Calculated properties

stannite Cu<sub>2</sub>CdSnSe<sub>4</sub> [I-42m, #121], gallium replacing tin, 1 in 4 by r2SCAN meta-GGA → calculated max. energy gap near E<sub>F</sub> 0.204 eV, calculated HOMO-LUMO energy gap ΔE<sub>HL</sub> 0.000 eV [expt.: undoped Cu2CdSnSe4 (I-42m): band gap = 0.96 eV]
TiSn3S8 [R-3m] by SCAN → calculated max. energy gap near E<sub>F</sub> 0.835 eV, calculated HOMO-LUMO energy gap ΔE<sub>HL</sub> 0.835 eV
Ga2AlP2As [Imm2] by HSE06@PBE → calculated max. energy gap near E<sub>F</sub> 2.145 eV, calculated HOMO-LUMO energy gap ΔE<sub>HL</sub> 2.145 eV
BaThBr6 [Pmma] by r²SCAN+D3(BJ) → calculated max. energy gap near E<sub>F</sub> 2.966 eV, calculated HOMO-LUMO energy gap ΔE<sub>HL</sub> 2.966 eV
SnSi5C6 [P3m1] by WC → calculated max. energy gap near E<sub>F</sub> 0.660 eV, calculated HOMO-LUMO energy gap ΔE<sub>HL</sub> 0.660 eV
Na5CoSO2 [P4/mmm] by DFT (PBE) → calculated max. energy gap near E<sub>F</sub> 0.733 eV, calculated HOMO-LUMO energy gap ΔE<sub>HL</sub> 0.733 eV
tetragonal SrCa<sub>2</sub>F<sub>6</sub> [I4/mmm, #139], indium replacing calcium, 25% In by HSEsol (remark: doubtful: the moment doesn't fit the electron count, so bands are partly filled on this k-mesh) → calculated max. energy gap near E<sub>F</sub> 4.750 eV, calculated HOMO-LUMO energy gap ΔE<sub>HL</sub> 0.000 eV, total magnetic moment per cell 0.500 μB, highest spin magnetic moment among all atomic sites 0.291 μB
monoclinic Ge<sub>2</sub>HfN<sub>4</sub> [Cc, #9], carbon replacing nitrogen (site 4 of 4), 1 in 16 by HSE06 hybrid DFT (remark: doubtful) → calculated max. energy gap near E<sub>F</sub> 1.460 eV
monoclinic Si<sub>2</sub>GeO<sub>6</sub> [C2, #5], neutral vacant silicon site, 36-atom cell by HSE06 hybrid DFT (remark: doubtful) → calculated max. energy gap near E<sub>F</sub> 2.753 eV
α-Si<sub>3</sub>N<sub>4</sub> [P31c, #159] by r2SCAN meta-GGA → calculated max. energy gap near E<sub>F</sub> 5.303 eV, calculated HOMO-LUMO energy gap ΔE<sub>HL</sub> 5.303 eV [expt.: optical gap = 5.6 eV (powder, diffuse reflectance edge)]
tetragonal HfZrO<sub>4</sub> [I4<sub>1</sub>/a, #88] by r²SCAN+rVV10 → calculated max. energy gap near E<sub>F</sub> 4.849 eV, calculated HOMO-LUMO energy gap ΔE<sub>HL</sub> 4.849 eV
rhombohedral GeBi<sub>2</sub>Te<sub>4</sub> [R3m, #160], antimony replacing bismuth (site 2 of 2), 1 in 8 by DFT-LDA → calculated max. energy gap near E<sub>F</sub> 0.287 eV, calculated HOMO-LUMO energy gap ΔE<sub>HL</sub> 0.287 eV [expt.: undoped GeBi2Te4 (R-3m): band gap = 0.2 eV]
monoclinic Mg<sub>3</sub>Zn<sub>2</sub>O<sub>5</sub> [C2/m, #12], neutral vacant zinc site, 30-atom cell by DFT (PBE) → calculated max. energy gap near E<sub>F</sub> 2.731 eV, calculated HOMO-LUMO energy gap ΔE<sub>HL</sub> 0.000 eV
hexagonal BiTeCl [P6<sub>3</sub>mc, #186], under +4.5% of biaxial strain in the (0001) plane (on the ordered crystal's own axes) by PBE+D4 → calculated max. energy gap near E<sub>F</sub> 0.922 eV, calculated HOMO-LUMO energy gap ΔE<sub>HL</sub> 0.922 eV [expt.: unstrained BiTeCl (polar hexagonal layered, P63mc): band gap = 0.7 eV (optical spectroscopy)]
trigonal Al<sub>4</sub>Se<sub>3</sub>S [P3m1, #156], neutral copper interstitial, 32-atom cell by PBE+D3(BJ) → calculated max. energy gap near E<sub>F</sub> 0.726 eV, calculated HOMO-LUMO energy gap ΔE<sub>HL</sub> 0.000 eV
In3GaSe4 [P3m1] by PBE+D3(BJ) → calculated max. energy gap near E<sub>F</sub> 0.308 eV, calculated HOMO-LUMO energy gap ΔE<sub>HL</sub> 0.308 eV
tetragonal InAlP<sub>2</sub> [P-4m2, #115], gallium replacing aluminum, 1 in 8 by r²SCAN+D4 → calculated max. energy gap near E<sub>F</sub> 1.898 eV, calculated HOMO-LUMO energy gap ΔE<sub>HL</sub> 1.898 eV [expt.: Al0.5In0.5P (alloy, F-43m): smallest direct gap = 2.69 eV (film, 5 K)]
rock-salt KCl, copper replacing potassium, 1 in 16 by DFT-LDA → calculated max. energy gap near E<sub>F</sub> 2.612 eV, calculated HOMO-LUMO energy gap ΔE<sub>HL</sub> 2.612 eV [expt.: undoped KCl (rock salt, Fm-3m): band gap = 8.7 eV (mostly low-temperature values)]
hexagonal Si<sub>12</sub>CN<sub>15</sub> [P-6, #174] by DFT (PBEsol) → calculated max. energy gap near E<sub>F</sub> 2.571 eV, calculated HOMO-LUMO energy gap ΔE<sub>HL</sub> 0.190 eV
orthorhombic Ba<sub>3</sub>HfTi<sub>2</sub>O<sub>9</sub> [Pmm2, #25] by HSE06 hybrid DFT → calculated max. energy gap near E<sub>F</sub> 3.667 eV, calculated HOMO-LUMO energy gap ΔE<sub>HL</sub> 3.667 eV
TeI, selenium replacing iodine (2-fold site) in a sheet, 1 in 16 by PBEsol+D3 → calculated max. energy gap near E<sub>F</sub> 0.419 eV, calculated HOMO-LUMO energy gap ΔE<sub>HL</sub> 0.000 eV
tetragonal ZnCo<sub>2</sub>S<sub>4</sub> [I4<sub>1</sub>/amd, #141] by DFT (PBE) → calculated max. energy gap near E<sub>F</sub> 0.596 eV, calculated HOMO-LUMO energy gap ΔE<sub>HL</sub> 0.596 eV
BaSrCuO2Br [R3m], Na substituting for Ba, 1 in 4 by DFT (PBE) → calculated max. energy gap near E<sub>F</sub> 2.692 eV, calculated HOMO-LUMO energy gap ΔE<sub>HL</sub> 0.000 eV
MgZnSn2O6 [R3] by HSE06 hybrid DFT → calculated max. energy gap near E<sub>F</sub> 3.763 eV, calculated HOMO-LUMO energy gap ΔE<sub>HL</sub> 3.763 eV